DFT results

Pb5S2I6 (space group C2/m) | BEEF-vdW | volume: 40 Å³ per atom; vs experiment: volume 35.26 Å³/atom (diffraction)
InKO6Te2 (space group Pnma) | vdW-DF-cx | volume: 16 Å³ per atom; vs experiment: volume 16.01 Å³/atom (298 K, diffraction)
MgBr2 (space group P-3m1) | vdW-DF3-opt2 | volume: 26 Å³ per atom
NbRh3 (space group Pm-3m) | r²SCAN+D3 | volume: 14 Å³ per atom; vs experiment: volume 14.43 Å³/atom (diffraction)